Q: What does PBE give for trigonal Ga2NP in P3m1?
A: The lattice constant a is 3.552 Å, the lattice constant c is 5.899 Å, the density is 4.751 g/cm³ and the mean distance to the nearest neighbour is 2.089 Å.

Task: estimate the PET-OMat-S (machine-learned potential) result for TlYS2 in R-3m.
Answer: volume 26.5 Å³/atom

Q: What does PBE+D4 give for CuCd2ZnO4 in Pm?
A: The magnetic moment is 0.13 μB/atom.

Q: What does PBEsol give for ferroelectric sodium nitrite (+1.6% uniaxial strain along [001])?
A: The static dielectric constant is 5.0.
Experiment gives unstrained NaNO2 (Imm2) a static permittivity of 8.

Q: What does PBEsol give for monoclinic Pt3NiGeSi3 in Pm (+2% uniaxial strain along [100], other dimensions held)?
A: The density of states within about 0.2 eV of the Fermi level is 0.281 states/eV per atom, the energy relative to the unstrained cell is 4.625 meV/atom and the uniaxial stress, positive in tension is 4.974 GPa.

Q: What does HSE06@PBE give for monoclinic H3TeCCl3 in P2_1/c?
A: The calculated smallest direct gap is 4.132 eV.

Q: What does MACE-MPA-0 (machine-learned potential) give for Rb8SnGeS8 in F-43m?
A: The volume is 33.9 Å³/atom.

Task: estimate the GW (G0W0 from PBE) result for orthorhombic ordered Mg0.5Zn0.5F2 in Cmmm.
Answer: calculated band gap 9.11 eV

Task: estimate the r²SCANh result for orthorhombic tantala in Pmmn.
Answer: calculated band gap 3.53 eV
As measured, Ta2O5 (phase not stated) has a band gap of 4.1 eV (approximate value).

Task: estimate the PBE result for monoclinic tungsten diphosphide (+3% uniaxial strain along [010]).
Answer: density of states within about 0.2 eV of the Fermi level 0.325 states/eV per atom

Q: What does r2SCAN give for a two-dimensional structure of WPI (+1.5% biaxial strain in its plane)?
A: The energy relative to the unstrained cell is 3.732 meV/atom and the mean in-plane stress, positive in tension is 1.327 N/m.

Q: What does PBE give for hexagonal Tb2Co12P7 in P-6?
A: The lattice constant a is 9.011 Å and the lattice constant c is 3.589 Å.

Q: What does MACE-MPA-0 (machine-learned potential) give for tetragonal Bi2IrAlO6 in P4/mmm (remark: without LO-TO splitting)?
A: The highest zone-center phonon is 725 cm-1.

Q: What does PBEsol give for hexagonal mercury sulfide in P6_3mc (started as P63mc (form 2))?
A: The volume is 25.5 Å³/atom.
Experimentally, HgS (F-43m) has a volume of 25.05 Å³/atom (diffraction).

Task: estimate the r2SCAN result for triclinic Sr3FeSi5O14 in P1.
Answer: largest spin moment on one atom 3.660 μB

Task: estimate the HSE06 result for monoclinic Sb6Al2N7P in Cm.
Answer: calculated band gap 0.00 eV

Task: estimate the PET-OMat-S (machine-learned potential) result for trigonal ZrWHf2N4 in P-3m1.
Answer: volume 11.8 Å³/atom

Task: estimate the PET-OMAD-S (machine-learned potential) result for L12 NbIr3 (at 7.5 GPa).
Answer: shear modulus (Hill average) 208.2 GPa, Young's modulus (Hill average) 517.7 GPa, elastic constant C11 539.8 GPa, elastic constant C12 234.6 GPa, elastic constant C44 256.3 GPa and Poisson's ratio (Hill average) 0.243

Task: estimate the r2SCAN result for TiSi2O6 in C222 (on the lattice of SnSi2O6).
Answer: electron effective mass 3.18 m_e

Task: estimate the PBEsol result for orthorhombic BaSrHfZrO6 in Pmmm.
Answer: density 6.878 g/cm³, mean distance to the nearest neighbour 2.243 Å, lattice constant a 4.145 Å, lattice constant b 5.865 Å, lattice constant c 5.866 Å and mean distance from the Sr site to its 12 nearest neighbours 2.921 Å

Q: What does PBEsol give for Pb4Zn4S3Te5 in P3m1 (on the lattice of Hg4Zn4S3Te5)?
A: The mean distance to the nearest neighbour is 2.573 Å and the mean distance from the Pb site to its 4 nearest neighbours is 2.860 Å.

Q: What does PBEsol give for 211 MAX phase Zr2AlC (at 3 GPa)?
A: The volume is 16.6 Å³/atom.

Q: What does PBEsol give for monoclinic scandium aluminate in Cm?
A: The density is 3.591 g/cm³, the mean distance to the nearest neighbour is 1.866 Å, the lattice constant a is 12.50 Å, the lattice constant b is 3.106 Å, the lattice constant c is 5.912 Å and the β of the conventional cell is 104.8 °.
Experimentally, ScAlO3 (perovskite, Pnma) has a density of 4.28 g/cm³.

Task: estimate the HSEsol result for trigonal magnesium tin nitride in P3m1.
Answer: calculated band gap 0.54 eV
Measurements on MgSnN2 (alloy, Fm-3m) find a band gap of 2.3 eV.

Task: estimate the PET-OMat-S (machine-learned potential) result for rhombohedral ordered Si0.5Ge0.5 in R-3m (-2% uniaxial strain along [11-20]).
Answer: volume 21.7 Å³/atom

Q: What does HSE06@PBE give for BaCaOS in Cmcm?
A: The calculated smallest direct gap is 3.233 eV.

Task: estimate the r2SCAN result for In2NSb in Cm.
Answer: density of states within about 0.2 eV of the Fermi level 0.154 states/eV per atom

Q: What does PBEsol give for trigonal Hf4MoTa5Si6 in P3?
A: The formation energy is -0.64 eV/atom.

Task: estimate the LDA result for tetragonal YTi2NbO8 in I-4.
Answer: volume 10.5 Å³/atom

Task: estimate the PBE result for orthorhombic PZT 50/50 in Pmm2.
Answer: volume 14.3 Å³/atom

Q: What does PBE give for rhombohedral Mg2NbGeO6 in R3?
A: The formation energy is -2.32 eV/atom.

Q: What does GFN1-xTB (tight binding) give for tetragonal ordered Ga0.5Al0.5As in P-4m2?
A: The shear modulus (Hill average) is 28.42 GPa and the Young's modulus (Hill average) is 74.01 GPa.